At the HSE level, monoclinic AlGa₄InO₁₂Sc₂ [C2] (+2% uniaxial strain along [100], other dimensions held) shows a theoretical Eg (direct) of 4.521 eV.
At the PBE0 level, cubic Be₃HgSe₄ [P4̄3m] shows a theoretical Eg (direct) of 3.303 eV, a Voigt–Reuss–Hill shear modulus of 36.54 GPa, a Young's modulus (Voigt–Reuss–Hill average) of 93.83 GPa, an elastic stiffness coefficient c11 of 109.3 GPa, an elastic stiffness coefficient c12 of 53.91 GPa and an elastic stiffness coefficient c44 of 44.00 GPa.
At the M06 level, monoclinic In₂Na₂S₃Te [C2] (on the lattice of Ag2In2S3Te) shows a theoretical Eg (direct) of 3.372 eV.
According to HSE, rhombohedral Cd₅SSeTe₃ [R3m] has a theoretical Eg (direct) of 0.991 eV.
At the evGW@r²SCAN level, tetragonal AlKSe₂ [I4̄2d] shows a theoretical Eg (direct) of 4.936 eV.
According to rVV10, Sr3SiO [Imma] (+0.5% biaxial strain in the (100) plane) (remark: doubtful: the gap is so narrow that the bands may be crossed or inverted) has a theoretical Eg (direct) of 0.112 eV. Measurements on unstrained Sr3SiO (Pnma) find a band gap of 0.84 eV (powder, diffuse reflectance).
At the GFN1-xTB (tight binding) level, PtS [P42/m] (-1% biaxial strain in the (100) plane) shows a theoretical Eg (direct) of 0.598 eV. As measured, unstrained PtS (P42/mmc) has an optical gap of 0.8 eV (298 K).
At the HSE06+D3 level, monoclinic C₂₆H₁₂F₂N₂O₄ [P2₁/c] (at 1 GPa) shows a theoretical Eg (direct) of 2.407 eV.